Simulation summary

Task: estimate the rSCAN result for rock-salt LaS (Fm-3m, cubic) (pressurized to 1 GPa).
Answer: volume per atom 25.2 Å³ per atom
In experiments on LaS (Fm-3m) at ambient pressure, the volume is 25.08 Å³/atom (diffraction).

Task: estimate the LDA+U result for cubic PbVO3 (Pm-3m, cubic).
Answer: computed bandgap energy 0.00 eV

Task: estimate the PBEsol result for a sheet of Bi3SbTe6 (-1.5% biaxial strain in its plane).
Answer: electron effective mass 0.09 m_0

Q: What does PBEsol give for LiHTa2O6 (R3, rhombohedral)?
A: The ΔEf is -2.30 eV atom⁻¹.

Q: What does PBE+D3(BJ) give for ScBi2SbTe6 (R3m, rhombohedral) (+1.2% isotropic strain within the (0001) plane)?
A: The computed smallest direct gap is 0.382 eV.

Task: estimate the rVV10 result for ZrMo3Te8 (Pm, monoclinic) (-1.2% [001] uniaxial strain).
Answer: volume per atom 27.1 Å³ per atom

Q: What does PET-MAD-S 1.6 (machine-learned potential) give for Cu2InGaO4 (P-3m1, trigonal) (+2% isotropic strain within the (10-10) plane)?
A: The strain energy per atom is 9.112 meV atom⁻¹ and the mean biaxial stress (tension positive) is 5.865 GPa.

Q: What does PBE give for a nanosheet of BiSbSe3 (+1% uniaxial strain along the shortest lattice vector)?
A: The computed smallest direct gap is 1.054 eV.